With EAM (force field), we obtain for FeCoPt5 in R3m a bulk elastic modulus of 249 GPa.
Calculations on Gd2Ni8GaGe in Immm with r²SCAN yield a net spin moment of 1.18 μB per atom.
With r²SCAN, we obtain for ZnAu2Ga in P6_3/mmc (at 2.5 gigapascals) an average DOS within approximately ±0.2 eV of the Fermi level of 0.180 states/eV per atom.
Calculations on Y5ScSb6 in C2/m with r²SCAN yield a calculated electronic band gap of 0.00 eV.
Calculations on TiZr3Ni4 in Pmmm with GGA-PBEsol yield an average DOS within approximately ±0.2 eV of the Fermi level of 1.112 states/eV per atom.
With DFT-LDA, we obtain for MgAg2Cd in P4/mmm (remark: doubtful) a Fermi-surface average of vF of 12.81 10⁵ m/s.
Calculations on plutonium monosulfide (PuS) in Pm-3m with PBEsol+SOC yield a net spin moment of 2.71 μB per atom.
Calculations on ScGaAl2O6 in P-3m1 with DFT-LDA (remark: doubtful) yield a hole effective mass mh* harmonically averaged over directions of 0.901 m₀.
Calculations on NaTlZn2P2 in P-3m1 with PET-OMat-S (machine-learned potential) (remark: without LO-TO splitting) yield a maximum zone-center phonon frequency (no LO-TO splitting) of 328 cm⁻¹.
Calculations on WSi in P213 with HSE12 yield an average DOS within approximately ±0.2 eV of the Fermi level of 0.353 states/eV per atom.
With MGGAC, we obtain for HgInAs in C2/m an average DOS within approximately ±0.2 eV of the Fermi level of 0.319 states/eV per atom.
Calculations on CoPt2Cu2 in P-3m1 with v2-sregTM yield an average DOS within approximately ±0.2 eV of the Fermi level of 0.686 states/eV per atom, a DOS spin polarization near EF of -46.45 % and a largest atomic spin magnetic moment of 1.906 μB.
With r²SCAN, we obtain for MgCd2Hg2Te5 in C2/m an a of 14.26 angstrom, a b-axis lattice constant of 4.247 angstrom, a c of 10.51 angstrom, a density of 7.601 g/cc, a mean NN distance of 2.983 angstrom and a conventional unit-cell parameter β of 117.8 degrees.
Calculations on Hf2ZrTi3Sn3 in Amm2 with GGA-PBEsol yield a Debye temperature (elastic) of 312.2 K.
With r²SCAN, we obtain for PbCd3S4 in Pm a volume per atom of 27.2 A^3/atom.
Calculations on cubic perovskite BaVO3 (ε_[111] = +1.5%, uniaxial) with GGA-PBEsol yield an average DOS within approximately ±0.2 eV of the Fermi level of 0.344 states/eV per atom, a DOS spin polarization near EF of 11.97 %, a strain-induced change in total energy of 2.517 meV atom⁻¹ and a longitudinal stress in uniaxial tension (+) or compression (−) of 4.784 GPa.
Calculations on ordered Hf0.25Zr0.75P in P-3m1 (P-3m1-ordered, unlike-pair fraction 20%) with PET-OMAD-S (machine-learned potential) yield a ΔEf of -1.45 eV/atom.
Calculations on Mg2Hg3Zn2S7 in R3m with SevenNet-0 (machine-learned potential) yield a ΔEf of -0.66 eV/atom.
Calculations on La3In4Ge2 in C2/m (+3% (001) biaxial strain) with r²SCAN yield an a of 12.63 angstrom, a b-axis lattice constant of 4.675 angstrom, a c of 9.096 angstrom, a density of 6.415 g/cc, a mean NN distance of 2.890 angstrom and a shortest center-to-vertex distance in the In coordination polyhedron of 2.721 angstrom.
Calculations on Fe3B2 in P4/mbm (at 1.5 gigapascals) with GGA-PBEsol (remark: doubtful) yield a c of 2.828 angstrom.
Calculations on tetradymite (Bi2STe2) with r2SCAN+rVV10 yield a density of 7.333 g/cc, a mean NN distance of 3.019 angstrom, an a of 4.261 angstrom, a c of 30.48 angstrom and a Bi-site bond length averaged over the 6 nearest neighbours of 3.022 angstrom. Experimentally, it has a density of 7.3 g/cm³ (tetradymite, natural mineral) and a = 4.238, c = 29.589 Å (tetradymite).
Calculations on ordered W0.75Mo0.25O3 in I4mm (-1% (110) biaxial strain) with r²SCAN yield a strain-induced change in total energy of 2.395 meV atom⁻¹ and an average in-plane stress (σxx + σyy)/2 (tensile > 0) of -2.451 GPa.
With rev-vdW-DF2, we obtain for germanium telluride (GeTe) in Pmma a volume per atom of 34.7 A^3/atom. In the lab, GeTe (Fm-3m) shows a volume of 27.27 Å³/atom (diffraction).
With GGA-PBEsol, we obtain for Ba4RhAu in C2/m (remark: without LO-TO splitting) a maximum zone-center phonon frequency (no LO-TO splitting) of 102 cm⁻¹.